First-principles data

Formula  Symmetry  Functional  Remark  Volume per atom [A^3/atom]  measured
Pb$_{4}$Zn$_{3}$SnSe$_{4}$Te$_{4}$  C2/m  DFT-r2SCAN  -  28  -
WTeO$_{6}$  R-3  DFT-PBEsol  doubtful: two programs disagree under PBEsol  12  -
K$_{2}$Ag$_{2}$ZrTe$_{4}$  C222  DFT-r2SCAN  -  34  -
Fe$_{2}$HfF$_{8}$  I-42m  DFT-PBEsol  -  12  -
CaCo$_{2}$SiP  I4mm  r2SCAN+rVV10  -  14  -
TiAl2  P2/m  DFT-r2SCAN  -  16  TiAl2 (Cmmm): volume 16.09 Å³/atom (diffraction)
BSi$_{2}$P  I-42d  PBEsol+D3  -  15  -
CsRb$_{3}$Cd$_{2}$Sn$_{2}$Te$_{8}$  P222  DFT-HSE06  -  39  -
MgAl2Te4  C2  MACE-MPA-0+D3(BJ) (machine-learned potential)  -  32  -
CoPtCu$_{12}$  R-3  MACE-MPA-0 (machine-learned potential)  not the ground state  12  -
MgYPd  Pnma  DFT-r2SCAN  -  22  -
Co$_{2}$PtNiAl$_{2}$  P4mm  DFT-PBEsol  -  12  -
Hf$_{2}$MnIr$_{2}$PtAl$_{2}$  P-4m2  DFT-PBEsol  -  15  -
Au6CuAl2  Fmmm  DFT-r2SCAN  -  16  -
In$_{2}$GaTe$_{3}$  C2/m  DFT-r2SCAN  -  29  -
MnSn$_{4}$Te$_{5}$  I4  DFT-PBEsol  not the ground state  30  -
Pd$_{7}$Sn$_{7}$Pb  Pm  PET-MAD-S 1.6 (machine-learned potential)  -  20  -
strontium titanium oxide  R-3  r2SCAN+D3(BJ)  -  13  SrTiO3 (Pm-3m): volume 11.91 Å³/atom (diffraction)
Hf$_{2}$ZrW$_{3}$N$_{6}$  P3  DFT-PBEsol  -  11  -
LiLuNiGe  F-43m  PET-OMat-S (machine-learned potential)  -  15  -
HfSn$_{2}$Se$_{6}$  R-3  r2SCAN+D3(BJ)  -  26  -
Pd$_{3}$NiSi$_{3}$Ge  Pm  DFT-r2SCAN  -  14  -
CaPd3Au2  R-3m  PET-OMat-S (machine-learned potential)  -  18  -
Ca$_{2}$Pd$_{2}$Ag  Immm  MACE-MPA-0 (machine-learned potential)  -  23  -
ScBN$_{2}$  P3m1  DFT-PBEsol  -  10  -
Ag$_{2}$Cu  P4/nmm  EAM (force field)  -  16  -
RbNbI$_{4}$Cl$_{2}$  P-1  PET-OMAD-S (machine-learned potential)  -  35  -
Zr3GeO  Cmcm  SevenNet-0 (machine-learned potential)  -  17  -
Hf$_{3}$Sc$_{3}$Ru$_{4}$Ni$_{2}$  I4/mmm  MACE-MPA-0 (machine-learned potential)  -  17  -
Ca2MnFe3C4  C2  DFT-PBEsol  -  11  -
SnSSe  Pccm  rVV10  -  31  -
Y$_{6}$AlTe$_{2}$  P-62m  DFT-PBEsol  -  27  -